Within DFT (PBEsol), BaCu (space group R-3m, no. 166) is found to have a mean atomic volume of 33 A^3/atom.

Within DFT (PBEsol), CaLaAuGa (space group F-43m) is found to have a mean atomic volume of 25 A^3/atom.

Within revPBE0, KNaAl2Po3Te (space group C2) is found to have a mean atomic volume of 34 A^3/atom.

CsBiIn2Br6 (space group R3) was studied in DFT (PBEsol), where its mean atomic volume equals 40 A^3/atom.

Within DFT (r2SCAN), Mg2BeHgZn2Te6 (space group C2, no. 5) is found to have a mean atomic volume of 30 A^3/atom.

Ga5N2As3 (space group R3m, no. 160) (at a pressure of 12 GPa) was studied in PBE0+SOC, where its mean atomic volume equals 16 A^3/atom.

InZr2N3 (space group C2/m, no. 12) was studied in PET-OMat-S (machine-learned potential), where its mean atomic volume equals 12 A^3/atom.

Within PET-OMAD-S (machine-learned potential), Pb7STe6 (space group R-3m) is found to have a mean atomic volume of 32 A^3/atom.

MgSc3Ru2 (space group P4/mmm, no. 123) was studied in DFT (PBEsol), where its mean atomic volume equals 18 A^3/atom.

MgS (space group P4/nmm, no. 129) was studied in vdW-DF-C09 (remark: doubtful: it relaxed to a cell whose proportions differ from the given one's by over 8%), where its mean atomic volume equals 19 A^3/atom. In the lab, MgS (Fm-3m) shows a volume of 17.61 Å³/atom (diffraction).

Within GFN1-xTB (tight binding), ZrS2 (space group P21/c) is found to have a mean atomic volume of 21 A^3/atom.

Ga2Se5 (space group I4/m, no. 87) was studied in PET-MAD-S 1.6+D3(BJ) (machine-learned potential), where its mean atomic volume equals 24 A^3/atom.

MgPt3S8 (space group R-3m, no. 166) was studied in HSE06+D3(BJ), where its mean atomic volume equals 18 A^3/atom.

Within DFT (PBEsol), Sr2HfPtO6 (space group C2/m, no. 12) (under biaxial strain of +3% in the (001) plane) is found to have a mean atomic volume of 13 A^3/atom.

Within DFT (r2SCAN), GaAl3N2P2 (space group P3m1, no. 156) (under biaxial strain of +3% in the (0001) plane) is found to have a mean atomic volume of 16 A^3/atom.

Within DFT (PBEsol), Zr2VAlN2 (space group Imm2, no. 44) is found to have a mean atomic volume of 14 A^3/atom.

Within r2SCAN+rVV10+SOC, HfPt4Se9Te (space group P3m1, no. 156) (under biaxial strain of +1.6% in the (0001) plane) is found to have a mean atomic volume of 23 A^3/atom.

Within DFT (LDA), Al2TeSe4 (space group I4/m, no. 87) ([110] axis strained uniaxially by -1%) is found to have a mean atomic volume of 24 A^3/atom.

CaMgS2 (space group P4/mmm, no. 123) (under biaxial strain of +1.2% in the (001) plane) was studied in r2SCAN+D4, where its mean atomic volume equals 21 A^3/atom.

Within DFT (PBEsol), DyV2O6 (space group P-31m, no. 162) is found to have a mean atomic volume of 11 A^3/atom.

ordered Ga0.5Al0.5N (space group R-3m, no. 166) (at a pressure of 3 GPa) was studied in PET-OMAD-S (machine-learned potential), where its mean atomic volume equals 9 A^3/atom.

Within vdW-DF2, GaTaO4 (space group Cmmm, no. 65) ([010] axis strained uniaxially by +2%) is found to have a mean atomic volume of 12 A^3/atom.

Zr3SiC (space group Pm-3m, no. 221) was studied in AM05, where its mean atomic volume equals 17 A^3/atom.

Within DFT (PBEsol), LaNb2Ir2 (space group Fmmm, no. 69) is found to have a mean atomic volume of 21 A^3/atom.